Simulation summary

L10 TiAl by OFR2 → magnetic moment per atom 0.00 Bohr magnetons per atom
L21 Ru2VGe by SCAN (remark: in its own antiferromagnetic order) → magnetic moment per atom 0.00 Bohr magnetons per atom
D03 Fe3Al by DFT-LDA (remark: in its own antiferromagnetic order) → magnetic moment per atom 0.00 Bohr magnetons per atom [measured: saturation moment per atom = 1.3 μB]
CuB2O4 (I-42d) by HSEsol → magnetic moment per atom 0.10 Bohr magnetons per atom
rock-salt NbC by r2SCANh → magnetic moment per atom 0.00 Bohr magnetons per atom
spinel FeCr2O4 by RPBE → magnetic moment per atom 0.29 Bohr magnetons per atom [measured: saturation moment per atom = 0.12 μB (spinel, 4 K)]
rhombohedral TiF3 (R-3c, rhombohedral) by DFT (PBEsol) → magnetic moment per atom 0.25 Bohr magnetons per atom
C40 TaSi2 (P6_422, hexagonal) by RPBE → magnetic moment per atom 0.00 Bohr magnetons per atom
monoclinic TaNi3 by rev-vdW-DF2 → magnetic moment per atom 0.00 Bohr magnetons per atom
rutile CrO2 (P42/mnm) by HSE06+D3 → magnetic moment per atom 0.67 Bohr magnetons per atom [measured: saturation moment per atom = 0.677 μB (extrapolated to 0 K)]
orthorhombic CeRhAs (Pnma, orthorhombic) by B3LYP → magnetic moment per atom 0.02 Bohr magnetons per atom
kagome Fe3Sn2 by optB88-vdW → magnetic moment per atom 1.22 Bohr magnetons per atom [measured: net moment = 1.18 μB/atom (roughly, at 5 K)]
cubic Co2MnGe (Fm-3m, cubic) by AM05 → magnetic moment per atom 1.25 Bohr magnetons per atom [measured: saturation moment per atom = 1.21 μB (L2_1)]
Heusler Pd2HfIn by vdW-DF2 → magnetic moment per atom 0.00 Bohr magnetons per atom
ThRh3 (Pm-3m) by r2SCANh → magnetic moment per atom 0.00 Bohr magnetons per atom
hexagonal Y5Pb3 (P6_3/mcm, hexagonal) by BLYP → magnetic moment per atom 0.00 Bohr magnetons per atom